First-principles data

Calculations on Sr2RuGaN in #123 with optPBE-vdW yield a volume of 22.5 Å³/atom.
Calculations on Bi3SbS4Br4 in P1 (+1.2% biaxial strain in the (100) plane) with HSE06+D3(BJ) (remark: without LO-TO splitting) yield a top optical phonon of 334 cm-1.
With r2SCAN meta-GGA, we obtain for MgCu2SiTe3Se in #8 a mean distance from the Te site to its 4 nearest neighbours of 2.623 Å.
With r2SCAN+D3(BJ), we obtain for elemental nitrogen in #194 (+4.5% [11-20] uniaxial strain, lateral dimensions fixed) a lowest optical phonon at the zone centre (negative if imaginary) of -54.74 cm⁻¹.
Calculations on MgLa2GeO6 in R-3 with HSE06 hybrid DFT yield a calculated band gap of 6.14 eV.
With DFT (PBEsol), we obtain for Cs4BaSr3As2Sb2 in Fmm2 a calculated band gap of 1.01 eV.
With r2SCAN meta-GGA, we obtain for CdHgS2 in I-42d a density of 6.091 g/cm³, a mean distance to the nearest neighbour of 2.550 Å, a lattice constant a of 5.897 Å, a lattice constant c of 11.83 Å and a mean distance from S to its 4 nearest neighbours of 2.556 Å.
Calculations on Sn2Si7C in #160 with HSE06 hybrid DFT yield a calculated band gap of 0.00 eV.
With HSE06 hybrid DFT, we obtain for Cd2PbSTe2 in #156 a calculated band gap of 1.04 eV.
Calculations on RbKS in P42/mmc with MS-B86bl yield a calculated smallest direct gap of 2.668 eV.
With DFT (PBEsol), we obtain for GdY3Ir6Ga2 in #160 an energy of formation of -0.82 eV/atom.
With r2SCAN+SOC, we obtain for Ta2NbWCu2 in #65 an energy of formation of 0.10 eV/atom.
Calculations on gallium orthoniobate in #12 (+4.5% equibiaxial strain in (010)) with PET-MAD-S 1.6 (machine-learned potential) yield an energy relative to the unstrained cell of 37.09 meV/atom and a mean in-plane stress, positive in tension of 9.153 GPa.
Calculations on Li6AsP in P-3m1 (2 + 2 superlattice) with DFT (PBEsol) yield a hole mass (harmonic mean over directions) of 0.532 m_e, a shear modulus (Hill average) of 33.43 GPa, a Young's modulus (Hill average) of 77.95 GPa, a Poisson's ratio (Hill average) of 0.166, a longitudinal speed of sound in a polycrystal of 6.397 km/s and a transverse speed of sound in a polycrystal of 4.048 km/s.
Calculations on AuHg2GaS4 in I-42m with r2SCAN meta-GGA yield a lowest optical phonon at the zone centre (negative if imaginary) of -30.57 cm⁻¹.
Calculations on Mn3AuN in #115 with DFT (PBEsol) yield a density of states within about 0.4 eV of the Fermi level of 0.897 states/eV per atom, a highest zone-centre vibration of the computed cell of 641.9 cm⁻¹ and a largest spin moment on one atom of 2.690 μB.
Calculations on CuAt in F-43m with HSE06 hybrid DFT yield a lattice constant a of 6.307 Å, a density of 7.240 g/cm³ and a mean distance to the nearest neighbour of 2.731 Å.
With DFT (PBEsol), we obtain for SnGe2SeTeS in #8 a volume of 24.2 Å³/atom.
With N12, we obtain for AlYO3 in P21/m a mean electron mass of 0.49 m_e.
With r2SCAN meta-GGA, we obtain for Sc2CoNi5B4 in #65 a mean distance from Ni to its 4 nearest neighbours of 2.074 Å.
With PET-OMAD-S (machine-learned potential), we obtain for Ca2PdSn in #123 an energy of formation of -0.65 eV/atom.
Calculations on Hf2VNbN4 in #156 with rev-vdW-DF2 yield a density of states within about 0.2 eV of the Fermi level of 0.371 states/eV per atom.
Calculations on BaAs2P in #12 with MACE-MPA-0 (machine-learned potential) (remark: without LO-TO splitting) yield a top optical phonon of 317 cm-1.
With HSE06 hybrid DFT, we obtain for LaAuAs in #194 (using the LaPdAs cell parameters) a calculated band gap of 0.00 eV.
Calculations on BaMg in #221 with r2SCAN meta-GGA yield a volume of 41.8 Å³/atom.
Calculations on InB3AsSb3 in #156 with HSE06 hybrid DFT yield a calculated band gap of 0.00 eV.
In experiments on unstrained MoP (P-6m2), the volume is 14.35 Å³/atom (diffraction). Calculations on MoP in P-6m2 (+1.5% biaxial strain in the (0001) plane) with HSE06 hybrid DFT yield a volume of 14.4 Å³/atom.
Calculations on W2TiMoS8 in P3m1 with rVV10 yield a shear modulus (Hill average) of 32.04 GPa, a Young's modulus (Hill average) of 80.74 GPa, an elastic constant C11 of 198.4 GPa, an elastic constant C12 of 55.81 GPa, an elastic constant C13 of 12.37 GPa and an elastic constant C33 of 56.05 GPa.
Calculations on MgScZn in #189 with r2SCAN meta-GGA yield a calculated band gap of 0.00 eV.
Calculations on La2FeZnO6 in #148 (P = 15 GPa) with DFT (PBEsol) yield a volume of 10.6 Å³/atom.
With WC, we obtain for CaCu2Al in #194 an energy of formation of -0.25 eV/atom.
Calculations on Sc4Ag4Al3In in #44 with OFR2 yield a density of states within about 0.4 eV of the Fermi level of 0.661 states/eV per atom.